Simulation summary

- Ni3Si (Pm-3m), -0.8% uniaxial strain along [111]: GFN1-xTB (tight binding) elastic strain energy 0.025 meV atom⁻¹, uniaxial tensile stress (negative in compression) -0.405 GPa
- hexagonal intermetallic IrCu (P-6m2, No. 187): BLYP ρλ figure of merit for basal-plane transport 5.642 10⁻¹⁶ Ω m², bulk resistivity × MFP, c direction 8.813 10⁻¹⁶ Ω m²
- hexagonal close-packed Mg, at 8 GPa: DFT-PBEsol change in cell volume -14.56 %
- α-B6O, -1% biaxial strain in the (0001) plane: PET-OMAD-S (machine-learned potential) elastic strain energy 3.052 meV atom⁻¹, mean in-plane stress σ∥ (positive = tensile) -6.813 GPa
- tetragonal intermetallic LuAu2 (I4/mmm, No. 139): DFT-PBEsol bulk modulus 127 GPa
- CdCl2-type CdBr2, -1.2% biaxial strain in the (0001) plane: HSE06@PBE calculated electronic band gap 3.8 eV; vs expt.: unstrained CdBr2 (R-3m): band gap = 4.5 eV
- rutile SnO2 (P42/mnm, No. 136): DFT-PBE calculated electronic band gap 1.0 eV; vs expt.: band gap = 3.6 eV (300 K, optical)
- wurtzite BP (P63mc, No. 186), -3.6% biaxial strain in the (11-20) plane: rSCAN atomic volume 11 A^3/atom; vs expt.: unstrained BP (F-43m): volume = 11.68 Å³/atom (diffraction)
- orthorhombic ordered Sn0.5Si0.5O2 (Cmmm, No. 65): DFT-PBEsol conduction-band effective mass 0.27 mₑ
- zinc-blende GaP (F-43m): r2SCAN+D4 atomic volume 20 A^3/atom; vs expt.: volume = 20.24 Å³/atom (diffraction)
- wurtzite ZnS, at 8 GPa: GW (G0W0 from PBEsol) calculated electronic band gap 3.8 eV; vs expt.: ZnS (2H, P63mc) at ambient pressure: band gap = 3.91 eV (2 K, gap at Gamma)
- hexagonal Li3Sb: RPBE calculated electronic band gap 0.6 eV; vs expt.: band gap = 1.0 eV (α, Na3As type, thermal gap, approximate)
- B1 PbSe, -3% uniaxial strain along [001], other dimensions held: DFT-PBE elastic strain energy 11.50 meV atom⁻¹, uniaxial tensile stress (negative in compression) -4.281 GPa
- tetragonal sodium mercury oxide Na2HgO2 (I4/mmm, No. 139): DFT-PBEsol elastic constant C33 173.1 GPa, elastic constant C44 11.94 GPa, Hill-averaged Poisson ratio 0.293, isotropic aggregate VP 3.599 km s⁻¹, speed of sound (shear waves, polycrystal) 1.948 km s⁻¹, Debye temperature from elastic wave velocities 259.9 K
- titanium nitride TiN, at 10 GPa: DFT-PBEsol elastic constant C44 179.8 GPa, Hill-averaged Poisson ratio 0.234, isotropic aggregate VP 10.59 km s⁻¹, speed of sound (shear waves, polycrystal) 6.239 km s⁻¹, Debye temperature from elastic wave velocities 989.4 K; vs expt.: TiN (Fm-3m) at ambient pressure: Poisson's ratio = 0.22, longitudinal speed of sound = 9.4 km/s (Brillouin scattering), transverse speed of sound = 5.72 km/s (Brillouin scattering); TiN (cubic, Fm-3m) at ambient pressure: C44 = 163 GPa; TiN (rock-salt (B1), Fm-3m) at ambient pressure: Debye temperature = 636 K
- tetragonal ordered Sc0.5In0.5N (I-42d, No. 122): DFT (r2SCAN) conduction-band effective mass 0.46 mₑ